First-principles data

According to PET-OMat-S (machine-learned potential), the Co-Fe compound CoFe (space group #166) (started as R-3m) has a cell volume per atom of 11.3 Å³ per atom. Measurements on CoFe (Pm-3m) find a volume of 11.66 Å³/atom (diffraction).

According to PBE, h-ScN (space group P63/mmc) has a cell volume per atom of 13.5 Å³ per atom. Experiment gives ScN (Fm-3m) a volume of 10.94 Å³/atom (diffraction).